As2Se3 (C2/m), uniaxially strained by -1% along [001] / CHGNet 0.3.0+D3(BJ) (machine-learned potential) (remark: doubtful: it relaxed to a cell whose proportions differ from the given one's by over 8%) / average volume per atom 22.8 Å³/atom [observed: unstrained As2Se3 (C2/m): volume 23.13 Å³/atom (diffraction)]
GdFe4Al8 (I4/mmm), (001)-plane biaxial strain: -0.8% / PBEsol / average volume per atom 14.1 Å³/atom
zinc-blende ZnSe (F-43m) / PET-OMat-S (machine-learned potential) / average volume per atom 23.6 Å³/atom [observed: volume 22.76 Å³/atom (diffraction)]
Fe2Co4InAl (R-3m) / MACE-MPA-0 (machine-learned potential) / average volume per atom 12.5 Å³/atom
HfTi3C3N (R3m) / PBEsol / average volume per atom 10.3 Å³/atom
C5Si7 (P3m1) / Tersoff (force field) / average volume per atom 11.6 Å³/atom
SnSi7C4Ge4 (P3m1), (0001)-plane biaxial strain: -1.6% / GFN1-xTB (tight binding) / average volume per atom 16.6 Å³/atom
CoRuGeSi (P4mm) / LAK / average volume per atom 13.1 Å³/atom
YPaO4 (I41/amd) / PBEsol / average volume per atom 12.6 Å³/atom
BaCaBi2Sb2 (Cm) / PBE / average volume per atom 35.8 Å³/atom
hexagonal Gd2O3 / MACE-MPA-0 (machine-learned potential) / average volume per atom 14.4 Å³/atom [observed: Gd2O3 (Ia-3): volume 15.80 Å³/atom (293 K, diffraction)]
2H-GaP / PBE / average volume per atom 21.0 Å³/atom [observed: GaP (F-43m): volume 20.24 Å³/atom (diffraction)]
ErGa3 (Pm-3m), P = 5 GPa / AM05+U / average volume per atom 17.1 Å³/atom [observed: ErGa3 (Pm-3m) at ambient pressure: volume 18.67 Å³/atom (diffraction)]
GaInAsSb (C2/m) / PBEsol / average volume per atom 22.5 Å³/atom
Ru6MoSi6 (P6/mmm) / PBE / average volume per atom 14.3 Å³/atom
ordered WSe0.5Te1.5 (P3m1), P = 6 GPa / PBE+D3(BJ) / average volume per atom 21.2 Å³/atom
galena (PbS) (Fm-3m) / MS2 / average volume per atom 26.2 Å³/atom [observed: volume 25.98 Å³/atom (200 K, diffraction)]
LiScO2 (I41/amd) / PBEsol / average volume per atom 10.0 Å³/atom
Sr3ZrTi2O9 (P4/mmm), (110)-plane biaxial strain: +1% / MACE-MPA-0 (machine-learned potential) / average volume per atom 13.3 Å³/atom
Ge2Si (C2/m), (010)-plane biaxial strain: +0.5% / PBEsol / average volume per atom 22.1 Å³/atom
ordered Zr0.25Ti0.75O2 (Cm), (100)-plane biaxial strain: +1.6% / LDA / average volume per atom 12.4 Å³/atom
Cd3ZnSe2Te2 (Cm), uniaxially strained by -2% along [001] / PBE / average volume per atom 30.9 Å³/atom
wurtzite GaBi (P63mc) / revPBE / average volume per atom 35.1 Å³/atom
alpha-quartz-type GaAsO4 / SevenNet-0 (machine-learned potential) / average volume per atom 14.6 Å³/atom [observed: volume 13.63 Å³/atom (293 K, diffraction)]
ThB6 (Pm-3m), (001)-plane biaxial strain: +0.8% / MACE-MPA-0 (machine-learned potential) / average volume per atom 10.0 Å³/atom [observed: unstrained ThB6 (Pm-3m): volume 9.80 Å³/atom (diffraction)]
ordered Ga0.5Al0.5P (R3m), (0001)-plane biaxial strain: -1.5% / LDA / average volume per atom 19.8 Å³/atom
Sn3Se2Te (P-3m1) / PBEsol / average volume per atom 27.7 Å³/atom
SnSi2O6 (C222), at 12 GPa / PBE / average volume per atom 11.9 Å³/atom
Ta2CrC2 (R-3m), no spin / PBEsol / average volume per atom 11.5 Å³/atom
Ca2BiTaO6 (P21/c) / PBE / average volume per atom 14.4 Å³/atom
ordered Ge0.5Si0.5O2 (Cmmm) / WC / average volume per atom 8.8 Å³/atom
ordered Ta0.6Nb0.4C (I4/mmm) / PET-MAD-S 1.6 (machine-learned potential) / average volume per atom 11.2 Å³/atom